MgGa₂S₂Se₂ (#5), +2.25% biaxial strain in the (001) plane; DFT (PBE); theoretical smallest direct gap: 2.233 eV
HfSnTe₂Se₂ (#5), -0.75% uniaxial strain along [100]; r2SCAN meta-GGA; volume: 36.6 Å³/atom
omega-titanium, +1.6% biaxial strain in the (11-20) plane; r2SCAN meta-GGA; density of states within about 0.2 eV of the Fermi level: 0.841 states/eV per atom; energy relative to the unstrained cell: 6.697 meV/atom; mean in-plane stress, positive in tension: 3.818 GPa
nickel monosilicide (NiSi) (#59); DFT-LDA; volume: 11.1 Å³/atom; vs experimental value: NiSi (Pnma): volume 12.15 Å³/atom (diffraction)